With RPBE, we obtain for rhombohedral ScInAl$_2$O$_6$ (space group #146) (+2% equibiaxial strain in (11$\bar{2}$0)) a theoretical min. direct gap of 3.117 eV.
Calculations on ScTaCl8 (space group P2) (+2% biaxial strain in the (001) plane, other dimensions held) with r2SCAN+rVV10 yield a theoretical min. direct gap of 2.421 eV.
Calculations on tetragonal KAuF$_4$ (space group #140) with WC yield a theoretical min. direct gap of 2.357 eV.
With WC, we obtain for orthorhombic Zr$_3$GeO$_8$ (space group #71) (+2% strain along [010], no Poisson relaxation) a theoretical min. direct gap of 1.927 eV.
Calculations on tetragonal Pb$_2$GaSbO$_6$ (space group #123) with HSE06@PBE yield a theoretical min. direct gap of 1.938 eV.
Calculations on monoclinic InScO$_3$ (space group #12) with HSE06 yield a theoretical min. direct gap of 4.641 eV.
With HSE06@PBE, we obtain for B6O (space group R-3m) (+1.6% uniaxial strain along [1-100]) a theoretical min. direct gap of 2.792 eV.
With PBEsol, we obtain for monoclinic ordered In$_{0.8}$Al$_{0.2}$P$_{0.2}$As$_{0.8}$ (space group #8) (under biaxial strain of -3% in the (010) plane, other dimensions fixed) a theoretical min. direct gap of 0.443 eV.
With LDA, we obtain for orthorhombic ordered Hf$_{0.25}$Zr$_{0.5}$Ti$_{0.25}$O$_2$ (space group #25) a theoretical min. direct gap of 1.779 eV.
With PBE, we obtain for monoclinic Ta$_2$NbVO$_{10}$ (space group #6) (-2.4% equibiaxial strain in (001)) a theoretical min. direct gap of 1.567 eV.
With HSE06@PBE, we obtain for Sn3SiO8 (space group R-3) (+1.5% biaxial strain in the (10-10) plane) a theoretical min. direct gap of 2.259 eV.
Calculations on trigonal LiGaS$_2$ (space group #164) with HSE06 yield a theoretical min. direct gap of 2.976 eV. As measured, LiGaS2 (orthorhombic Pna21) has a band gap of 4.15 eV (single crystal, optical absorption).
Calculations on orthorhombic ordered Mg$_{0.75}$Hg$_{0.25}$S$_{0.25}$Te$_{0.75}$ (space group #25) (+1% strain along [100], no Poisson relaxation) with PBE0+D3(BJ)-ATM yield a theoretical min. direct gap of 2.617 eV.
Calculations on a sheet of GeSb$_2$SeTe$_3$ with GLLB-SC yield a theoretical min. direct gap of 0.728 eV.
With HSE06@PBE, we obtain for orthorhombic AgLaI$_4$ (space group #26) a theoretical min. direct gap of 3.242 eV.
With GW (G0W0@PBE), we obtain for alpha-quartz SiO2 (space group P3121) a theoretical min. direct gap of 9.068 eV. Measurements on SiO2 (P42/mnm) find an optical gap of 8.75 eV (single crystal, 290 K, optical absorption threshold).
Calculations on orthorhombic BaPbZr$_2$O$_6$ (space group #25) (-1% equibiaxial strain in (001)) with mBJ yield a theoretical min. direct gap of 4.442 eV.
Calculations on orthorhombic ordered CsSnCl$_{1.5}$Br$_{1.5}$ (space group #25) with r2SCAN yield a theoretical min. direct gap of 1.137 eV. When CsSnCl1.5Br1.5 (alloy, Pm-3m) is measured, the band gap is 2.26 eV (diffuse reflectance).
Calculations on Pb4Mg4S7Se (space group Cm) (+1% biaxial strain in the (100) plane) with HSE06@PBE yield a theoretical min. direct gap of 2.270 eV.
With HSE06@PBE, we obtain for a sheet of In3GaSe4 (+2.4% uniaxial strain in its plane, at right angles to a shortest lattice vector) a theoretical min. direct gap of 2.002 eV.
With r2SCAN+D3(BJ)-ATM, we obtain for Ba3ZrTi2O9 (space group Amm2) a theoretical min. direct gap of 2.653 eV.
Calculations on β-Si3N4 (space group P63/m) (+2.25% shear strain between [11-20] and [1-100]) with PBE yield a theoretical min. direct gap of 4.442 eV. Experiment gives unstrained Si3N4 (γ, spinel, Fd-3m) a band gap of 5.05 eV.
With HSE06+D3(BJ), we obtain for Na3VO4 (space group I-42m) a theoretical min. direct gap of 5.763 eV.
Calculations on B4 MgS with HSE06 yield a theoretical min. direct gap of 4.555 eV.